DFT results

With r²SCAN+rVV10, we obtain for Ag3Te2S (Cmcm) a volume per atom of 26.4 Å³/atom.
Calculations on Zr2MoRh (Fm-3m) with r²SCAN+rVV10 yield a volume per atom of 17.7 Å³/atom.
Calculations on Na2SnO2 (C2/m) with vdW-DF-cx yield a volume per atom of 16.6 Å³/atom.
With DFT-r2SCAN, we obtain for Eu2Pd2In (C2/c) a volume per atom of 24.1 Å³/atom.
With DFT-r2SCAN, we obtain for LiLuO2 (I41/amd) a volume per atom of 11.9 Å³/atom.
With r²SCAN+rVV10, we obtain for InCl3 (R-3c) a volume per atom of 24.1 Å³/atom.
With DFT-r2SCAN, we obtain for Na3CaTaO5 (P-1) a volume per atom of 12.5 Å³/atom.
Calculations on Ni3Pd2Sb6 (P-3m1) with DFT-r2SCAN yield a volume per atom of 19.5 Å³/atom.
Experimentally, AlOCl (Pmmn) has a volume of 16.71 Å³/atom (diffraction). Calculations on AlOCl (Pmmn) with HSE06+D3 yield a volume per atom of 14.4 Å³/atom.
With DFT-PBE, we obtain for KRh2As2 (I4/mmm) a volume per atom of 22.0 Å³/atom.
With DFT-r2SCAN, we obtain for ordered Sr0.5Ca0.5O2 (C2) a volume per atom of 13.5 Å³/atom.
In the lab, MgTl (Pm-3m) shows a volume of 23.88 Å³/atom (diffraction). With DFT-r2SCAN, we obtain for CsCl-type MgTl a volume per atom of 23.9 Å³/atom.
Calculations on KLa3Sb2 (P4/nmm) with DFT-PBE yield a volume per atom of 36.2 Å³/atom.
Calculations on CaIr3B2 (P6/mmm) with DFT-r2SCAN yield a volume per atom of 13.3 Å³/atom.
Calculations on In2TeO6 (P321) with DFT-r2SCAN yield a volume per atom of 12.4 Å³/atom.
With optB86b-vdW, we obtain for ThOI2 (R3m) a volume per atom of 28.7 Å³/atom.